the Ta-Ru compound Ta2Ru (I4/mmm, No. 139) was studied in DFT-r2SCAN, where its density ρ equals 15.55 g/cm3, its formation energy with respect to competing phases equals 15 meV per atom, its cohesive energy per atom equals 7.74 eV per atom and its density of states at the Fermi energy equals 0.65 per eV per atom.
In the lab, GdCrO3 (Pnma) shows a volume of 11.13 Å³/atom (diffraction). Within DFT-r2SCAN, GdCrO3 (Pnma) is found to have an atomic volume of 11.2 Å^3/atom.
Within DFT-r2SCAN, neodymium aluminum germanide (Nd3AlGe3) (Imm2, No. 44) is found to have a density ρ of 6.64 g/cm3, a formation energy with respect to competing phases of 31 meV per atom and a density of states at the Fermi energy of 0.43 per eV per atom.
Within DFT-r2SCAN, Lu2MnS4 thiospinel is found to have a formation energy of -1.99 eV per atom.
Within DFT-r2SCAN, yttrium nickel germanide (YNi4Ge2) (P4_2/mnm, No. 136) is found to have a computed VBM–CBM gap of 0.00 eV.
Hf2CuAl3 (R-3m) was studied in vdW-DF-cx, where its net spin moment equals 0.00 μB per atom.
the Li-Mg compound Li7Mg2 (P-31m, No. 162) was studied in DFT-r2SCAN, where its formation energy equals -0.02 eV per atom.
Within PBEsol, for the best-conducting or the mean polarisation, rubidium indium antimonide (Rb3In2Sb2) (Immm, No. 71) (wavelength: 555, thickness: 200) (remark: above a zero of ε1 at 0.49 eV that is too damped to count) is found to have a first plasmon energy E_p (best-conducting or mean polarisation) of 8.67 eV.
Within DFT-r2SCAN, zinc indium telluride (Zn3In2Te6) (R3, No. 146) is found to have a density ρ of 5.58 g/cm3, a formation energy with respect to competing phases of 18 meV per atom and a cohesive energy per atom of 2.58 eV per atom.
A (010) slab of Na-Hg-In compound NaHgIn4 (Cmmm, No. 65) was studied in DFT-r2SCAN, where its surface formation energy equals 0.33 J m⁻².
CdAlSbTe (R3m, No. 160) (no spin) was studied in r2SCANh, where its computed VBM–CBM gap equals 0.00 eV.
Within r2SCAN+U, lanthanum molybdenum oxide (La3MoO6) (R-3, No. 148) (remark: the magnetic order is undecided) is found to have a net spin moment of 0.00 μB per atom.